First-principles data

According to PBEsol, hexagonal Sr2LaSi6 (space group P6/mmm, no. 191) has an atomic volume of 21.7 Å³/atom.

According to EAM (force field), cubic TiNiCuAl (space group F-43m, no. 216) (+1% biaxial strain in the (001) plane) has an atomic volume of 14.2 Å³/atom.

At the LDA level, monoclinic Li5AuO4 (space group C2/m, no. 12) shows an atomic volume of 9.7 Å³/atom.

At the HSE06+D3(BJ) level, Hf4TiS6Se4 (space group P3m1) (-1% uniaxial strain along [1-100]) shows an atomic volume of 21.4 Å³/atom.

According to PBEsol, CuPt-ordered In2PAs (space group R3m) has an atomic volume of 26.8 Å³/atom.

At the PET-OMAD-S (machine-learned potential) level, tetragonal PdCu2Ag (space group P4/mmm, no. 123) shows an atomic volume of 13.5 Å³/atom.

At the PET-MAD-S 1.6 (machine-learned potential) level, rhombohedral KLaTe2 (space group R-3m, no. 166) shows an atomic volume of 39.0 Å³/atom. When it is measured, the volume is 38.36 Å³/atom (diffraction).

According to MACE-MPA-0 (machine-learned potential), Sr2Ru4Si3Ge (space group Amm2) (at 2.5 GPa) has an atomic volume of 18.7 Å³/atom.

According to HSE06, triclinic Pt10GaSn (space group P-1, no. 2) has an atomic volume of 15.4 Å³/atom.

According to PBEsol, rhombohedral Cd2NH (space group R-3m, no. 166) has an atomic volume of 13.1 Å³/atom.

According to vdW-DF2, tetragonal AgCuSb (space group P4/nmm, no. 129) has an atomic volume of 21.8 Å³/atom.

At the r2SCAN level, cubic ordered Cd0.25Hg0.75S (space group P-43m, no. 215) shows an atomic volume of 26.0 Å³/atom.